Calculations on orthorhombic Ru<sub>2</sub>CuPtO<sub>8</sub> in Immm ((100) plane strained biaxially by -0.5%) with PET-OMat-S (machine-learned potential) (remark: without LO-TO splitting) yield a maximum zone-center phonon frequency (no LO-TO splitting) of 711 cm-1.

With DFT (PBEsol), we obtain for orthorhombic GaAlPSb in I2<sub>1</sub>2<sub>1</sub>2<sub>1</sub> a K<sub>0</sub> of 66 GPa.

With DFT (r2SCAN), we obtain for cubic MgScZnSn in F-43m a D<sub>calc</sub> of 5.173 g cm⁻³, a mean distance to the closest neighbouring atom of 2.978 Å, an a of 6.877 Å and a ⟨d⟩ from the Zn site to its 8 NNs of 2.978 Å.

With HSEsol, we obtain for orthorhombic TiRh in Cmcm (at the lattice parameters of VRh) an average DOS within approximately ±0.4 eV of the Fermi level of 0.564 states/eV per atom.

With DFT (PBEsol), we obtain for cubic Pt<sub>4</sub>In<sub>7</sub>Sn in P-43m (remark: doubtful) an average DOS within approximately ±0.4 eV of the Fermi level of 0.394 states/eV per atom and a PtSn<sub>2</sub>–PtIn<sub>2</sub> mixing energy (Fm-3m endmembers as reference) of -4.009 meV/atom.

Calculations on rhombohedral Ca<sub>2</sub>Pt<sub>3</sub>Zn in R-3m with hybrid DFT (HSE06) yield an average volume per atom of 19 A^3/atom.

Calculations on Cu2GeO3 in Cc with optB88-vdW yield a formation energy per atom of -1.0 eV/atom.

With DFT (r2SCAN), we obtain for orthorhombic BGaAl<sub>3</sub>As<sub>5</sub> in Imm2 (remark: doubtful) a static k value of 11.

With DFT (r2SCAN), we obtain for tetragonal Na<sub>2</sub>MgSnSe<sub>4</sub> in I-4 (at 1 gigapascals) a lowest zone-center optical phonon frequency (negative if imaginary) of 56.88 cm-1, a mean high-frequency relative permittivity of 4.666, a polarization-averaged long-wavelength refractive index of 2.160 and a refractive index difference n<sub>e</sub> − n<sub>o</sub> of -0.017.

Calculations on monoclinic SnSi<sub>2</sub>Ge<sub>2</sub> in Cm with hybrid DFT (HSE06) (remark: without LO-TO splitting) yield a maximum zone-center phonon frequency (no LO-TO splitting) of 409 cm-1.

With DFT (PBEsol), we obtain for rhombohedral Sc<sub>4</sub>In<sub>2</sub>GaN<sub>7</sub> in R3m a lowest zone-center optical phonon frequency (negative if imaginary) of 66.30 cm-1, a mean high-frequency relative permittivity of 9.757, a mean κ<sub>lat</sub> (T = 300 K) of 6.621 W/mK, a lattice thermal conductivity κ<sub>⊥</sub> (normal to c) at room temperature of 7.592 W/mK, a κ<sub>l</sub>,avg (300 K, no isotope scattering) of 6.630 W/mK and a polarization-averaged long-wavelength refractive index of 3.124.

In experiments on unstrained MnB2 (P6/mmm), the ordered moment is 2.6 μB (powder, for Mn, neutron diffraction). With hybrid DFT (HSE06), we obtain for AlB2-type MnB2 in P6/mmm (+3.38% shear strain between [0001] and [11-20]) (remark: doubtful: the result may have an error that comes from the set-up or the analysis) a maximum spin magnetic moment on a single atom of 3.600 μ_B.

Calculations on InAl3Sb3As in P3m1 with DFT-LDA yield a K<sub>0</sub> of 56 GPa.

With DFT (r2SCAN), we obtain for tetragonal SrMgBeN<sub>2</sub> in I4mm a conduction-band effective mass of 0.22 m₀.

With SevenNet-l3i5 (machine-learned potential), we obtain for orthorhombic AgGaSTe in I2<sub>1</sub>2<sub>1</sub>2<sub>1</sub> a K<sub>0</sub> of 45 GPa.

With DFT (r2SCAN), we obtain for trigonal MgHg<sub>2</sub>ZnTe<sub>4</sub> in P3m1 (at the lattice parameters of CdHg<sub>2</sub>ZnTe<sub>4</sub>) a calculated lowest direct band-gap energy E<sub>dir</sub> of 0.434 eV.